When ordered Ga0.5Al0.5As0.75Sb0.25 (P3m1, #156) is calculated with HISS, the calculated band gap is 0.98 eV. When Mg3Gd2Co2 (C2/m, #12) is calculated with BEEF-vdW (remark: doubtful: it includes the strain energy of another functional's geometry), the formation energy is -0.10 eV/atom. When MgLi8 (I4/mmm) is calculated with HSE06, the density of states within about 0.2 eV of the Fermi level is 0.391 states/eV per atom. When Sr2AgZn2Sb3 (P63/mmc, #194) (at 0.5 GPa) is calculated with PBEsol, the bulk modulus is 50 GPa. When W2CoRh (P1) (P1 order with 50% unlike pairs) is calculated with r2SCAN, the volume is 13.8 Å³/atom. We ran rVV10 on NbMoSe4 (Pmma, #51) and found that its formation energy is -0.68 eV/atom. When FeCu3C6N6 (P-31m, #162) (keeping the FeAg3C6N6 lattice) is calculated with HSE06, the net magnetic moment is 0.06 μB/atom. When RbYbO2 (R-3m, #166) is calculated with r2SCAN, the volume is 16.2 Å³/atom. In the lab, it shows a volume of 16.15 Å³/atom (diffraction). When ordered In0.375Ga0.625Se0.625S0.375 (P3m1, #156) (at 2 GPa) is calculated with HSE06+D3, the calculated smallest direct gap is 1.666 eV. We ran MACE-MPA-0 (machine-learned potential) on Co4PdNi (Cm, #8) and found that its bulk modulus is 192 GPa. We ran SevenNet-0 (machine-learned potential) on Ba2SrO3 (C2/m) (C2 order) and found that its volume is 20.5 Å³/atom. We ran PBEsol on Y2Fe3CoGe4 (C222) and found that its volume is 15.4 Å³/atom. We ran PET-OMat-S (machine-learned potential) on LaCrO4 (I41/a) and found that its volume is 13.7 Å³/atom. We ran r2SCAN on BaIrSnO6 (P312, #149) and found that its density is 6.325 g/cm³, its mean distance to the nearest neighbour is 2.044 Å, its lattice constant a is 5.367 Å, its lattice constant c is 5.727 Å and its mean distance from the Sn site to its 6 nearest neighbours is 2.076 Å. When BaCe2O4 (Cmcm) is calculated with PBEsol, the density is 6.830 g/cm³, the mean distance to the nearest neighbour is 2.357 Å, the lattice constant a is 3.526 Å, the lattice constant b is 11.66 Å, the lattice constant c is 11.39 Å and the mean distance from the Ce site to its 6 nearest neighbours is 2.378 Å. We ran PBEsol+D3(BJ) on GeS2 (germanium disulfide) (P42/nmc, #137) (at 1 GPa) (remark: doubtful: it relaxed to a cell whose proportions differ from the given one's by over 8%) and found that its mean electron effective mass is 0.21 m_e. We ran PET-MAD-S 1.6 (machine-learned potential) on HfNi4S4 (I-42m, #121) ((110)-plane biaxial strain: +0.5%) and found that its energy relative to the unstrained cell is 0.335 meV/atom and its mean in-plane stress, positive in tension is 0.693 GPa. When PtNi7 (P-6m2, #187) is calculated with MS-B86bl, the net magnetic moment is 0.65 μB/atom. We ran PBEsol on ReAu3Cu (C2/c, #15) ((100)-plane biaxial strain: -1%) and found that its density of states within about 0.2 eV of the Fermi level is 0.829 states/eV per atom, its spin polarisation near the Fermi level is 0.32 %, its largest spin moment on one atom is 0.935 μB and its mean in-plane stress, positive in tension is -3.376 GPa. We ran WC on NaLiZnS2 (P3m1, #156) ((0001) plane strained biaxially by +1.5%, remaining dimensions unchanged) and found that its hole mass (harmonic mean over directions) is 0.679 m_e. We ran HSE03 on RbSeO2F (P21/m, #11) ((001)-plane biaxial strain: +0.8%) and found that its calculated band gap is 4.93 eV. We ran PBEsol on SiW2AlC2 (P63/mmc, #194) and found that its calculated band gap is 0.00 eV. We ran rev-vdW-DF2 on Sb2O3 (antimony trioxide) (P21/m, #11) (at 4 GPa) (remark: doubtful) and found that its hole mass (harmonic mean over directions) is 1.130 m_e. When ZnMoO4 (zinc molybdate) (C2/c, #15) is calculated with r2SCAN+rVV10, the mean electron effective mass is 3.97 m_e. When ordered Cd0.5Zn0.5Te (R3m, #160) is calculated with r2SCAN, the volume is 31.6 Å³/atom. When ZrSnSe2S2 (P-4, #81) (at 4.5 GPa) is calculated with PBEsol, the calculated band gap is 0.63 eV. We ran HSE06 on Ag6PNbS8 (P-4m2, #115) and found that its calculated smallest direct gap is 2.696 eV. When Sr2InBi5 (Cmmm, #65) is calculated with HSE06, the density of states within about 0.2 eV of the Fermi level is 0.420 states/eV per atom and the energy relative to the I4/mmm structure is 5.88 meV/atom. When LiHS (lithium hydrosulfide) (Pmc21, #26) is calculated with PBEsol (remark: without LO-TO splitting), the highest zone-center phonon frequency is 2570 cm-1. We ran LDA on Na2ScCrSe4 (P2/m, #10) (up-up-down magnetic order) and found that its largest spin moment on one atom is 2.776 μB and its energy relative to the parallel start is 7.098 meV per Cr atom. We ran MACE-MPA-0 (machine-learned potential) on HfTa3C3Si (R3m, #160) (remark: without LO-TO splitting) and found that its highest zone-center phonon frequency is 629 cm-1. When SrBiF5 (Immm, #71) is calculated with TPSS, the calculated band gap is 4.09 eV.